Computed values

compound & space group & case & method & remark & result & experiment \\
\hline
Hg5STe4 & R3m, No. 160 & - & Stillinger-Weber (force field) & - & polycrystalline shear modulus in the Voigt-Reuss-Hill approximation 15.48 GPa; Young's modulus (Voigt–Reuss–Hill average) 41.79 GPa; elastic tensor component C11 69.23 GPa; elastic tensor component C12 36.69 GPa; elastic tensor component C13 33.42 GPa; elastic tensor component C33 71.71 GPa & - \\
ZrMoC2 & P4/mmm, No. 123 & - & PET-MAD-S 1.6 (machine-learned potential) & - & polycrystalline shear modulus in the Voigt-Reuss-Hill approximation 124.8 GPa; Young's modulus (Voigt–Reuss–Hill average) 321.4 GPa; elastic tensor component C11 387.8 GPa; elastic tensor component C12 257.7 GPa; elastic tensor component C13 109.7 GPa; elastic tensor component C33 542.7 GPa & - \\
Hg2STe & P3m1, No. 156 & - & r2SCAN meta-GGA & - & polycrystalline shear modulus in the Voigt-Reuss-Hill approximation 12.99 GPa; Young's modulus (Voigt–Reuss–Hill average) 35.56 GPa; elastic tensor component C11 62.28 GPa; elastic tensor component C12 37.68 GPa; elastic tensor component C13 32.71 GPa; elastic tensor component C33 76.76 GPa & - \\
tungsten & - & - & PET-OMAD-S (machine-learned potential) & - & polycrystalline shear modulus in the Voigt-Reuss-Hill approximation 118.9 GPa; Young's modulus (Voigt–Reuss–Hill average) 314.4 GPa; elastic tensor component C11 439.1 GPa; elastic tensor component C12 222.5 GPa; elastic tensor component C44 126.6 GPa; Poisson's ratio νH in the Hill approximation 0.322 & shear modulus 148 GPa (polycrystal, 293 K), Young's modulus 410 GPa (bcc, 293 K), C11 513 GPa (single crystal), C12 205 GPa (single crystal, 293 K), C44 151 GPa (bcc, single crystal, 298 K), Poisson's ratio 0.28 (wire) \\
HfFe6Si6 & P6/mmm & - & PET-OMat-S (machine-learned potential) & not the ground state & polycrystalline shear modulus in the Voigt-Reuss-Hill approximation 87.36 GPa; Young's modulus (Voigt–Reuss–Hill average) 225.3 GPa; elastic tensor component C11 275.3 GPa; elastic tensor component C12 161.6 GPa; elastic tensor component C13 87.03 GPa; elastic tensor component C33 386.9 GPa & - \\
Li3LaPBi & P3m1, No. 156 & - & SevenNet-0 (machine-learned potential) & - & polycrystalline shear modulus in the Voigt-Reuss-Hill approximation 21.28 GPa; Young's modulus (Voigt–Reuss–Hill average) 55.55 GPa; elastic tensor component C11 84.31 GPa; elastic tensor component C12 27.42 GPa; elastic tensor component C13 31.89 GPa; elastic tensor component C33 77.45 GPa & - \\
Hf2CrN3 & P-3m1, No. 164 & - & PET-OMat-S (machine-learned potential) & not the ground state & polycrystalline shear modulus in the Voigt-Reuss-Hill approximation 143.8 GPa; Young's modulus (Voigt–Reuss–Hill average) 361.5 GPa; elastic tensor component C11 460.6 GPa; elastic tensor component C12 149.2 GPa; elastic tensor component C13 170.7 GPa; elastic tensor component C33 343.9 GPa & - \\
CoPtTe2 & P-3m1, No. 164 & - & PET-OMat-S (machine-learned potential) & - & polycrystalline shear modulus in the Voigt-Reuss-Hill approximation 25.27 GPa; Young's modulus (Voigt–Reuss–Hill average) 70.13 GPa; elastic tensor component C11 141.1 GPa; elastic tensor component C12 77.57 GPa; elastic tensor component C13 81.17 GPa; elastic tensor component C33 180.6 GPa & - \\
V3In2N & P4132, No. 213 & - & PET-OMat-S (machine-learned potential) & - & polycrystalline shear modulus in the Voigt-Reuss-Hill approximation 65.61 GPa; Young's modulus (Voigt–Reuss–Hill average) 172.5 GPa; elastic tensor component C11 232.8 GPa; elastic tensor component C12 116.3 GPa; elastic tensor component C44 71.04 GPa; Poisson's ratio νH in the Hill approximation 0.315 & - \\
MnFePd6 & Fm-3m, No. 225 & - & PET-OMat-S (machine-learned potential) & - & polycrystalline shear modulus in the Voigt-Reuss-Hill approximation 60.71 GPa; Young's modulus (Voigt–Reuss–Hill average) 160.9 GPa; elastic tensor component C11 197.5 GPa; elastic tensor component C12 130.8 GPa; elastic tensor component C44 90.65 GPa & - \\
IrCoNiAl3 & P4mm, No. 99 & - & PET-OMat-S (machine-learned potential) & - & polycrystalline shear modulus in the Voigt-Reuss-Hill approximation 93.38 GPa; Young's modulus (Voigt–Reuss–Hill average) 239.3 GPa; elastic tensor component C11 272.0 GPa; elastic tensor component C12 134.2 GPa; elastic tensor component C13 144.4 GPa; elastic tensor component C33 253.6 GPa & - \\
SnP2 & P21/m, No. 11 & - & DFT-LDA & - & polycrystalline shear modulus in the Voigt-Reuss-Hill approximation 23.88 GPa; Young's modulus (Voigt–Reuss–Hill average) 58.73 GPa & - \\
SiGe & P3m1, No. 156 & - & PET-MAD-S 1.6 (machine-learned potential) & - & polycrystalline shear modulus in the Voigt-Reuss-Hill approximation 47.92 GPa; Young's modulus (Voigt–Reuss–Hill average) 119.6 GPa; elastic tensor component C11 148.3 GPa; elastic tensor component C12 51.12 GPa; elastic tensor component C13 36.72 GPa; elastic tensor component C33 167.2 GPa & - \\
tetragonal silicon disulfide & I-42d, No. 122 & - & PBE+D3(BJ) & - & polycrystalline shear modulus in the Voigt-Reuss-Hill approximation 21.63 GPa; Young's modulus (Voigt–Reuss–Hill average) 52.62 GPa; elastic tensor component C11 59.53 GPa; elastic tensor component C12 -1.57 GPa; elastic tensor component C13 32.11 GPa & - \\
Ga3As2Bi & I-4m2 & on the lattice of Ga3As2Sb & r2SCAN meta-GGA & - & polycrystalline shear modulus in the Voigt-Reuss-Hill approximation 37.39 GPa; Young's modulus (Voigt–Reuss–Hill average) 95.14 GPa; elastic tensor component C11 127.1 GPa; elastic tensor component C12 30.33 GPa; elastic tensor component C13 51.72 GPa; elastic tensor component C33 104.7 GPa & - \\
NaLiAsPN4 & I-4, No. 82 & - & PET-OMAD-S (machine-learned potential) & - & polycrystalline shear modulus in the Voigt-Reuss-Hill approximation 62.35 GPa; Young's modulus (Voigt–Reuss–Hill average) 156.9 GPa; elastic tensor component C11 226.9 GPa; elastic tensor component C12 35.35 GPa; elastic tensor component C13 86.49 GPa; elastic tensor component C33 121.1 GPa & - \\
zincblende boron arsenide & - & - & PBE+D3 & - & polycrystalline shear modulus in the Voigt-Reuss-Hill approximation 127.3 GPa; Young's modulus (Voigt–Reuss–Hill average) 290.5 GPa; elastic tensor component C11 270.4 GPa; elastic tensor component C12 67.00 GPa; elastic tensor component C44 148.0 GPa & shear modulus 128 GPa (cubic), Young's modulus 388 GPa (cubic, single crystal), C11 291 GPa (single crystal, 295 K, picosecond interferometry), C12 79.5 GPa (cubic, single crystal, 298 K), C44 173 GPa (single crystal, 295 K, picosecond interferometry) \\
InB2Sb3 & P3m1, No. 156 & - & PET-OMAD-S (machine-learned potential) & - & polycrystalline shear modulus in the Voigt-Reuss-Hill approximation 16.78 GPa; Young's modulus (Voigt–Reuss–Hill average) 45.96 GPa; elastic tensor component C11 109.2 GPa; elastic tensor component C12 34.35 GPa; elastic tensor component C13 41.08 GPa; elastic tensor component C33 80.94 GPa & - \\
GaAl2PAs2 & I-4m2, No. 119 & - & PET-MAD-S 1.6 (machine-learned potential) & - & polycrystalline shear modulus in the Voigt-Reuss-Hill approximation 42.02 GPa; Young's modulus (Voigt–Reuss–Hill average) 104.9 GPa; elastic tensor component C11 133.4 GPa; elastic tensor component C12 24.41 GPa; elastic tensor component C13 50.79 GPa; elastic tensor component C33 106.7 GPa & - \\
gallium(III) arsenide & - & - & Tersoff (force field) & - & polycrystalline shear modulus in the Voigt-Reuss-Hill approximation 38.61 GPa; Young's modulus (Voigt–Reuss–Hill average) 98.58 GPa; energy relative to wurtzite 0.00 meV/atom; Poisson's ratio νH in the Hill approximation 0.277; Vickers hardness HV from an empirical formula 5.831 GPa; longitudinal sound speed in the polycrystalline material 4.848 km s⁻¹ & shear modulus 47 GPa (polycrystal, 298 K), Young's modulus 117 GPa, Poisson's ratio 0.23, Knoop hardness 7.35 GPa (Knoop microindentation), longitudinal speed of sound 5.24 km/s \\
hexagonal GST124 & - & - & DFT-LDA & - & polycrystalline shear modulus in the Voigt-Reuss-Hill approximation 28.41 GPa; Young's modulus (Voigt–Reuss–Hill average) 69.50 GPa; elastic tensor component C11 92.31 GPa; elastic tensor component C12 20.36 GPa; elastic tensor component C13 27.36 GPa & - \\
AgCuNiSn & Pmm2, No. 25 & - & PET-OMat-S (machine-learned potential) & - & polycrystalline shear modulus in the Voigt-Reuss-Hill approximation 22.30 GPa; Young's modulus (Voigt–Reuss–Hill average) 62.62 GPa; Poisson's ratio νH in the Hill approximation 0.404; longitudinal sound speed in the polycrystalline material 3.846 km s⁻¹; shear sound speed (polycrystalline) 1.544 km s⁻¹; Debye characteristic temperature from elastic data 208.9 K & - \\
MgCoO2 & P3m1, No. 156 & at the lattice parameters of MgMnO2 & DFT (PBE) & - & polycrystalline shear modulus in the Voigt-Reuss-Hill approximation 42.97 GPa; Young's modulus (Voigt–Reuss–Hill average) 111.4 GPa; elastic tensor component C11 156.9 GPa; elastic tensor component C12 67.31 GPa; elastic tensor component C13 54.13 GPa; elastic tensor component C33 154.7 GPa & - \\
YGa3N4 & Pm-3m, No. 221 & at the lattice parameters of ScGa3N4 & DFT (PBE) & - & polycrystalline shear modulus in the Voigt-Reuss-Hill approximation 135.3 GPa; Young's modulus (Voigt–Reuss–Hill average) 345.7 GPa; elastic tensor component C11 408.8 GPa; elastic tensor component C12 183.3 GPa; elastic tensor component C44 152.9 GPa; shear sound speed (polycrystalline) 4.365 km s⁻¹ & - \\